Calculated properties

With DD-r2SCANH, we obtain for CH7Al3O (P-1, triclinic) (in the CH7Ga3O lattice) a calculated band gap of 4.10 eV.
With rev-vdW-DF2, we obtain for NbWSe2Te2 (P3m1, trigonal) (+1% biaxial strain in (0001), no Poisson relaxation) a calculated band gap of 0.00 eV.
Calculations on Ba2CuSi2O7 (P-421m, tetragonal) (at 4 gigapascals) with AK13 yield a calculated band gap of 1.07 eV.
With HSE12, we obtain for In5GaSb5As (P3m1, trigonal) ((0001) plane strained biaxially by +0.75%) a calculated band gap of 0.16 eV.
With evGW0@r2SCAN, we obtain for Ca2MnI6 (P-31m, trigonal) (at 0.5 gigapascals) a calculated band gap of 4.96 eV.
Calculations on CsICl6 (R-3, rhombohedral) (-4.5% biaxial strain in (0001), no Poisson relaxation) with DD-RSH-CAM yield a calculated band gap of 4.21 eV.
Calculations on C8H18N2O4 (C2/m, monoclinic) (at 6 gigapascals) with DFT (LDA) yield a calculated band gap of 4.35 eV.
With SOGGA, we obtain for Ga2Al6N6AsP (Cm, monoclinic) (uniaxial [100] strain of +2%) a calculated band gap of 0.00 eV.
Calculations on FeTeBr (R3m) with rVV10 (remark: not the ground state; doubtful: the gap is so narrow that the bands may be crossed or inverted) yield a calculated band gap of 0.06 eV.
Calculations on rock-salt LuBi (Fm-3m) with rev-vdW-DF2 yield a calculated band gap of 0.00 eV. Measurements on LuBi (Fm-3m) find a band gap of 0 eV (metallic, no gap).
Calculations on ScAl3B2N6 (P3m1, trigonal) (at 10 gigapascals) with DFT (LDA) yield a calculated band gap of 2.07 eV.
With DFT-HSE06, we obtain for post-perovskite MgGeO3 (Cmcm, orthorhombic) ((100) plane strained biaxially by -2%) a calculated band gap of 4.96 eV. Experiment gives unstrained MgGeO3 (Pbca) an optical gap of 5.68 eV (polycrystal, 295 K, diffuse reflectance).